[GGA-PBEsol] K3PS3 (space group R3m): volume per atom = 26.4 Å^3/atom
[GGA-PBEsol] Ta₂V₂CN₃ (space group P3m1): formation enthalpy = -1.02 eV/atom
[r²SCAN] SrO2 (space group Cmcm), -2% uniaxial strain along [100]: maximum first-shell O–neighbour separation r_max = 1.497 Å, ⟨ε⊥⟩ = 0.726 %
[PET-OMAD-S (machine-learned potential)] ordered CaS₀.₂Se₀.₈ (space group Immm): formation enthalpy = -2.08 eV/atom
[GLLB-SC] ordered Ga₀.₂₅Al₀.₇₅N (space group P4̄m2), (100) biaxial strain, ε = +1%: calculated Eg^dir = 5.118 eV; vs experimental value: Ga0.25Al0.75N (alloy, wurtzite, P63mc): band gap 5.25 eV (film, 300 K, deep-UV photoluminescence)
[r2SCAN+D3(BJ)] SrHfO₃ (space group Cmcm), (010) biaxial strain, ε = +3%: calculated Eg^dir = 4.282 eV; vs experimental value: SrHfO3 (Pnma): band gap 6.1 eV (film, spectroscopic ellipsometry)
[r²SCAN] cubic perovskite CaSnO₃ (remark: without LO-TO splitting): highest Γ-point phonon frequency = 757 cm-1
[r²SCAN] L12 FePt₃, (001) biaxial strain, ε = +1.6% (remark: not the ground state): mean density of states in a window of roughly ±0.2 eV centred on EF = 0.712 states/eV per atom, mean carrier speed at the Fermi energy = 4.286 10⁵ m/s, spin polarization around the Fermi energy = -26.05 %, highest spin moment of any atom = 3.587 Bohr magnetons, strain energy per atom = 5.919 meV atom⁻¹, average of the two in-plane principal stresses (tension taken as positive) = 3.997 GPa; vs experimental value: unstrained FePt3 (Pm-3m): ordered moment 3.3 μB (for Fe)
[PET-MAD-S 1.6 (machine-learned potential)] Y3Sc3PtSi2 (space group P-62m) (remark: without LO-TO splitting): highest Γ-point phonon frequency = 264 cm-1
[vdW-DF-cx] TiMoGe₂ (space group Imm2) (remark: doubtful: it includes the strain energy of another functional's geometry): formation enthalpy = -0.22 eV/atom
[DFT-LDA] Mg4STe3 (space group Cm), +1% biaxial strain in the (001) plane: strain energy per atom = 0.887 meV atom⁻¹, average of the two in-plane principal stresses (tension taken as positive) = 0.471 GPa
[HSE] YCuAl (space group C2/m), in the unit cell of YCuZn: mean density of states in a window of roughly ±0.2 eV centred on EF = 0.476 states/eV per atom
[r²SCAN] Cs₂ZrF₆ (space group P3̄m1): lowest ω_opt(Γ) (< 0 if imaginary) = 56.69 cm-1, one-third of the trace of the high-frequency dielectric tensor = 2.254, n_avg (long-wavelength limit, mean over directions) = 1.501, ne − no = -0.025
[HSE] SrCuGe3 (space group I4mm): volume per atom = 20.2 Å^3/atom
[HISS+SOC] Zr2SnS5Te (space group P1): calculated band gap = 1.01 eV
[HISS] BaCaAuAg (space group F4̄3m): elastic constant C44 = 5.77 GPa, Poisson's ratio (Voigt–Reuss–Hill average) = 0.373, longitudinal sound speed in the polycrystalline material = 2.531 km/s, S-wave velocity of the polycrystalline material = 1.141 km/s, ΘD (elastic) = 123.0 K